hexagonal IrAg (P6̄m2) was studied in GGA-PBE, where its average volume per atom equals 15.9 Å^3/atom.
hexagonal YGa₂ (P6/mmm) was studied in GGA-PBEsol, where its average volume per atom equals 20.2 Å^3/atom. In experiments on YGa2 (P6/mmm), the volume is 21.10 Å³/atom (diffraction).
tetragonal Al₂AsSb (P4̄m2) was studied in PET-OMat-S (machine-learned potential), where its average volume per atom equals 26.8 Å^3/atom.
tetragonal AlBP₂ (P4̄m2) (pressure: 10 GPa) was studied in PBE+D3(BJ), where its average volume per atom equals 14.4 Å^3/atom.
Within GGA-PBEsol, δ′-NbN (ε_biax = -2% in the (0001) plane) is found to have an average volume per atom of 10.1 Å^3/atom. Experimentally, unstrained NbN (P63/mmc) has a volume of 10.55 Å³/atom (diffraction).
Within AM05, cubic Ba₇Sr (Fm3̄m) is found to have an average volume per atom of 50.9 Å^3/atom.
Within GGA-PBE, tetragonal InAlP₂ (P4̄m2) (uniaxial [100] strain of -3.6%) is found to have an average volume per atom of 23.0 Å^3/atom.
ZnSe was studied in r2SCAN meta-GGA, where its average volume per atom equals 22.8 Å^3/atom. Experiment gives it a volume of 22.55 Å³/atom (diffraction).
Within GGA-PBEsol, orthorhombic WTiCSi (Pmm2) is found to have an average volume per atom of 13.0 Å^3/atom.
Within GGA-PBE, hexagonal SrGe₂ (P6/mmm) is found to have an average volume per atom of 27.2 Å^3/atom. In experiments on SrGe2 (P-3m1), the volume is 25.11 Å³/atom (diffraction).
B2 ScAl was studied in GGA-PBE, where its average volume per atom equals 19.3 Å^3/atom.
Within MACE-MPA-0 (machine-learned potential), C15 SrAl₂ is found to have an average volume per atom of 23.6 Å^3/atom.